First-principles data

formula & space group & system & functional & remark & result & experiment \\
\hline
Ga2HgP3H3Te & Cmc21 & - & HSEsol & - & heat of formation -0.2 eV per atom & - \\
aluminium oxide (Al2O3) & Cmc21 & temperature: 300 & DFT-r2SCAN & - & r2SCAN Boltzmann-transport lattice thermal conductivity κl along the best-conducting direction at 300 K 36.61 W/(m K); average lattice thermal conductivity κL at 300 K without isotope scattering (Boltzmann transport equation, r2SCAN) 31.29 W/(m K); 4-phonon to total scattering rate ratio for heat-carrying modes (phonon BTE, r2SCAN, 300 K) 13.0 %; phonon mean free path at 50% cumulative lattice thermal conductivity at 300 K (BTE, r2SCAN) 74.4 nm; lattice thermal conductivity κa at 300 K from r2SCAN BTE calculations 24.03 W/(m K); b-axis lattice thermal conductivity at 300 K from the Boltzmann transport equation with r2SCAN 33.08 W/(m K) & Al2O3 (corundum, R-3c): thermal conductivity = 0.3 W/(cm K) (in the basal plane, 298 K) \\
Rh6Mo2ScLi3 & Immm & - & rev-vdW-DF2 & - & heat of formation -0.3 eV per atom & - \\
α-quartz GeO2 & P3121 & - & B3LYP & - & electronic part of the relative permittivity (εel) 2.77; lowest optical phonon frequency at Γ 115 1/cm; maximum zone-center phonon frequency with LO-TO splitting 965 1/cm & GeO2 (P42/mnm): electronic permittivity = 4.1 (in the basal plane) \\
Ba4IrIn & C2/c & - & DFT-r2SCAN & - & maximum local magnetic moment 0.14 μB; spontaneous magnetization 0.00 T; modulus of the electron spin polarization P(EF) 34 %; lowest energy among non-FM spin configurations, referenced to FM 7 meV per magnetic atom & - \\
Au3MgBa3 & C2/m & - & DFT-r2SCAN & - & shear modulus G 12 GPa; tensile modulus 32 GPa & - \\
WNpO6 & R-3 & - & r2SCAN+U & - & calculated bandgap 1.6 eV & - \\
Mg3CuO4 & P4122 & - & r2SCAN+U+rVV10 & - & calculated bandgap 2.2 eV & - \\
Cu2LaO4 & Ima2 & - & r2SCAN+U & - & heat of formation -1.8 eV per atom & - \\
HfLuN2 & I41/amd & spin-orbit: if heavy & Eliashberg theory (on r2SCAN's linear response, with PBEsol's spin-orbit correction) & - & ξ_clean (r²SCAN, incl. spin-orbit coupling correction, if any) 267 nm; relative width of the superconducting gap distribution on the Fermi surface in r2SCAN, with any spin-orbit coupling correction 41 %; λ⟨ω²⟩ (r2SCAN, with any SOC correction) 918 meV² & - \\
thortveitite-type scandium pyrosilicate & - & temperature: 300 & DFT-r2SCAN & - & κph ∥ c (300 K, BTE, r2SCAN) 10.95 W/(m K) & thermal conductivity = 9.3 W/(m K) (polycrystal, 295 K, steady-state thermoreflectance) \\
Ti6Hf5CoYCa3O28 & P1 & - & DFT-HSE06 & - & calculated minimum direct energy gap 4.24 eV; calculated Eg^SOC 4.16 eV & - \\
Al2HgSiSb4 & I-42m & - & DFT-r2SCAN & - & D_calc 5.36 g/cc; E_compound − E_competing phases 59 meV atom⁻¹; cohesive energy 2.89 eV per atom & - \\
PtMg2 & P6222 & - & DFT-r2SCAN & - & D_calc 8.01 g/cc; cohesive energy 3.67 eV per atom; N(EF) 0.355 per eV per atom & - \\
PbZnCs2(001) surface & P42/m & - & DFT-r2SCAN & - & surface energy γ 0.1 J/m^2 & - \\
NiLi2Si(113) surface & P42/mmc & NSP calculation & DFT-r2SCAN & - & surface energy γ 0.9 J/m^2 & - \\
RhZr2 & I4/mmm & - & DFT-PBEsol & - & D_calc 8.45 g/cc; E_compound − E_competing phases -10 meV atom⁻¹; N(EF) 0.79 per eV per atom & - \\
Ti2Cu3O6 & C2/m & - & r2SCAN+U & - & maximum local magnetic moment 0.67 μB; spontaneous magnetization 0.00 T; lowest energy among non-FM spin configurations, referenced to FM -2 meV per magnetic atom & - \\
Sn19Zn4Ba4 & I-43m & - & DFT-HSE06 & - & calculated minimum direct energy gap 0.43 eV & - \\
Sn3AlSr2 & P3m1 & - & DFT-r2SCAN & - & D_calc 4.90 g/cc; cohesive energy 3.35 eV per atom; N(EF) 0.334 per eV per atom & - \\
GaLiGe2Si5As2(001) surface & P21/m & - & r2SCAN+rVV10 & - & ionization energy 3.2 eV & - \\
Mn4KGeAs2 & P4/mmm & - & DFT-r2SCAN & - & calculated bandgap 0.0 eV & - \\
Nb3BaO8 & Amm2 & - & r2SCAN, from the optical spectrum & - & plasma frequency of the conduction electrons 2.42 eV & - \\
MnBeO2 & I-42d & temperature: 300 & Boltzmann equation in r2SCAN+U & without scattering by spins & directionally averaged κL at 300 K (BTE, r2SCAN+U) 22.90 W/(m K); r2SCAN+U phonon thermal conductivity at 300 K in the direction of poorest heat conduction 19.7 W/(m K); lattice thermal conductivity anisotropy κ_max/κ_min at 300 K (r2SCAN+U, BTE) 1.24 & - \\